Computed values

- GaInSe2 in I222, #23: PET-OMAD-S (machine-learned potential) (remark: without LO-TO splitting) maximum zone-center phonon frequency (no LO-TO splitting) 249 cm⁻¹
- CoCuTi2 in P4mm, #99: PET-OMat-S (machine-learned potential) (remark: without LO-TO splitting) maximum zone-center phonon frequency (no LO-TO splitting) 292 cm⁻¹
- FeTe (ferrous telluride) in Fm-3m, #225: PBEsol (remark: not the ground state; without LO-TO splitting) maximum zone-center phonon frequency (no LO-TO splitting) 158 cm⁻¹
- Al3AsP2 in P3m1, #156: MACE-MPA-0 (machine-learned potential) (remark: without LO-TO splitting) maximum zone-center phonon frequency (no LO-TO splitting) 430 cm⁻¹
- Cd2SeTe in P-4m2, #115: PBEsol+D3(BJ) (remark: without LO-TO splitting) maximum zone-center phonon frequency (no LO-TO splitting) 193 cm⁻¹
- AlAsGaSb in R3m, #160, +2% uniaxial strain along [0001], other dimensions held: PBEsol (remark: without LO-TO splitting) maximum zone-center phonon frequency (no LO-TO splitting) 317 cm⁻¹
- SrMgGe in F-43m: vdW-DF-cx (remark: without LO-TO splitting) maximum zone-center phonon frequency (no LO-TO splitting) 209 cm⁻¹
- Fe3Mn4Pd3Pt2 in P2/m, #10: PET-OMat-S (machine-learned potential) (remark: not the ground state; without LO-TO splitting) maximum zone-center phonon frequency (no LO-TO splitting) 241 cm⁻¹
- NiPd2Si6 in I4/mmm, #139, on the lattice of Co2NiSi6: PET-OMat-S (machine-learned potential) (remark: without LO-TO splitting) maximum zone-center phonon frequency (no LO-TO splitting) 487 cm⁻¹
- H3LiNbO in P-1, #2: SevenNet-l3i5 (machine-learned potential) (remark: without LO-TO splitting) maximum zone-center phonon frequency (no LO-TO splitting) 1892 cm⁻¹
- cubic barium silicide in P4_132, #213: PET-OMat-S (machine-learned potential) (remark: without LO-TO splitting) maximum zone-center phonon frequency (no LO-TO splitting) 330 cm⁻¹; vs lab value: BaSi2 (orthorhombic, Pnma): highest zone-centre phonon = 486 cm⁻¹ (film, Raman microscopy)
- Nb3P4Ta in C2, #5, -1.5% biaxial strain in the (001) plane: PBEsol (remark: without LO-TO splitting) maximum zone-center phonon frequency (no LO-TO splitting) 433 cm⁻¹
- InN4ScY2 in R3m, #160: PBEsol (remark: without LO-TO splitting) maximum zone-center phonon frequency (no LO-TO splitting) 586 cm⁻¹
- AgSbS2 (silver antimony disulfide) in R3m, #160: PBE (remark: without LO-TO splitting) maximum zone-center phonon frequency (no LO-TO splitting) 303 cm⁻¹
- tiemannite (mercury(II) selenide), +2.4% biaxial strain in the (111) plane, other dimensions held: PBEsol (remark: without LO-TO splitting) maximum zone-center phonon frequency (no LO-TO splitting) 114 cm⁻¹; vs lab value: unstrained HgSe (F-43m): highest zone-centre phonon = 132 cm⁻¹ (far-infrared reflectivity)
- K2O6SbTa in P4/mmm, #123: PBEsol (remark: without LO-TO splitting) maximum zone-center phonon frequency (no LO-TO splitting) 816 cm⁻¹
- HfSi7C8 in R3m: MACE-MPA-0 (machine-learned potential) (remark: without LO-TO splitting) maximum zone-center phonon frequency (no LO-TO splitting) 856 cm⁻¹
- NaHF2 (sodium acid fluoride) in R-3m, #166, -1.2% uniaxial strain along [0001]: PBEsol (remark: without LO-TO splitting) maximum zone-center phonon frequency (no LO-TO splitting) 1862 cm⁻¹; vs lab value: unstrained NaHF2 (R-3m): highest zone-centre phonon = 1500 cm⁻¹ (A2u, HF2 asymmetric stretch, broad band, vibrational and neutron spectroscopy)
- CdSe2Zn in R3m, #160: LDA (remark: without LO-TO splitting) maximum zone-center phonon frequency (no LO-TO splitting) 219 cm⁻¹
- FeCr2S2Se2 in C2/m: MACE-MPA-0 (machine-learned potential) (remark: without LO-TO splitting) maximum zone-center phonon frequency (no LO-TO splitting) 266 cm⁻¹
- TiSi (titanium monosilicide) in Cmmm, #65, +2% uniaxial strain along [010], other dimensions held: PBEsol (remark: without LO-TO splitting) maximum zone-center phonon frequency (no LO-TO splitting) 360 cm⁻¹
- Fe2Co3Pt3 in P4mm: PET-OMat-S (machine-learned potential) (remark: without LO-TO splitting) maximum zone-center phonon frequency (no LO-TO splitting) 241 cm⁻¹
- CdPb3SSe3 in R3m, #160: PET-OMAD-S (machine-learned potential) (remark: without LO-TO splitting) maximum zone-center phonon frequency (no LO-TO splitting) 197 cm⁻¹
- CuAu-I ordered InGaAs2 in P-4m2: LDA (remark: without LO-TO splitting) maximum zone-center phonon frequency (no LO-TO splitting) 248 cm⁻¹